formula  space group  system  theory  remark  result  expt.
monoclinic ordered Al0.5In0.5As0.25Sb0.75  C2  -  DFT-r2SCAN  -  atomic volume 30 Å³ per atom  -
monoclinic Al3 Ta2  C2/m  fixed V2Al3 cell  r2SCAN+SOC  -  calculated energy band gap 0.0 eV  -
trigonal I6 Ti1 V1  P-31m  -  PBEsol+SOC  not the ground state  density of electronic states g(E) within roughly 0.2 eV on either side of the Fermi level 0.640 states/eV per atom; largest local magnetic moment (spin contribution) 2.187 Bohr magnetons; highest atom-resolved orbital moment m_L in absolute value 0.025 Bohr magnetons  -
cubic K2NiF6 (potassium hexafluoronickelate)  Fm-3m  -  TPSS  -  atomic volume 16 Å³ per atom  -
SrAuAs  P-6m2  -  RPA@r2SCAN  -  heat of formation -1.0 eV atom⁻¹  -
Cu (copper)  -  [110] axis strained uniaxially by +2%  DFT-PBEsol  -  atomic volume 11 Å³ per atom  unstrained Cu (Fm-3m): volume = 11.60 Å³/atom (diffraction)
rhombohedral Cu1 Te2 Y1  R3m  -  DFT-r2SCAN  -  calculated direct band gap 0.794 eV  -
tetragonal Li2CN2 (lithium carbodiimide)  I4/mmm  -  PET-OMat-S (machine-learned potential)  -  atomic volume 12 Å³ per atom  volume = 11.78 Å³/atom (diffraction)
hexagonal Ga2 Sb1  P63/mmc  [0001] axis strained uniaxially by +2.4%  DFT-HSE06  without LO-TO splitting  highest-frequency Γ mode without LO–TO splitting 134 cm^-1  -
VFe4AlGe2  R-3m  on the lattice of VFe4AlSi2  DFT-PBEsol  -  lowest Γ-point phonon frequency excluding acoustic modes (imaginary reported as negative) 178.9 cm^-1  -
monoclinic ordered Fe2Ga2Si0.5Ge0.5  C2/m  -  optB86b-vdW  not the ground state  density of electronic states g(E) within roughly 0.4 eV on either side of the Fermi level 0.822 states/eV per atom; DOS spin polarization near E_F -58.32 %; largest local magnetic moment (spin contribution) 1.585 Bohr magnetons  -
rhombohedral Au1 I1 O2 Sr2  R-3m  -  DFT-HSE06  -  calculated energy band gap 3.6 eV  -